We ran vdW-DF2 on IrSi3 [P63mc] and found that its energy of formation is 0.32 eV per atom. We ran BEEF-vdW on Ag3PO4 [P-43n] and found that its lattice constant a is 6.162 Å. Experimentally, it has a = 6.004 Å (diffraction structure determination). We ran B3LYP on NaMgF3 [Pnma] and found that its isotropic shear modulus is 44.3 GPa, its isotropic Young's modulus is 110 GPa, its isotropic Poisson's ratio is 0.248, its elastic constant C11 is 139 GPa, its elastic constant C12 is 42.2 GPa and its elastic constant C13 is 48.4 GPa. Measurements on it find a shear modulus of 46.7 GPa (orthorhombic perovskite, single crystal, 298 K, isotropic average). When Pd3Si [Pnma] is calculated with optB86b-vdW, the energy of formation is -0.59 eV per atom. As measured, Pd3Si (Pnma) has a formation enthalpy of -253 kJ/mol, or -0.655 eV/atom (298 K). We ran LAK on monoclinic BiMnO₃ [C2/c, monoclinic] and found that its energy of formation is -1.70 eV per atom. When Fe₃Al₂Si₄ [Cmcm, orthorhombic] is calculated with DFT (PBEsol), the net moment is 0.00 μB per atom. When bcc Fe [Im-3m] is calculated with MS2, the net moment is 2.00 μB per atom. Experimentally, it has a saturation moment per atom of 2.2 μB (bcc). We ran HSE06+D3 on cubic CdF₂ and found that its TO phonon at Γ is 217 cm⁻¹. As measured, it has a zone-centre TO phonon of 200 cm⁻¹ (fluorite, far-IR reflectance).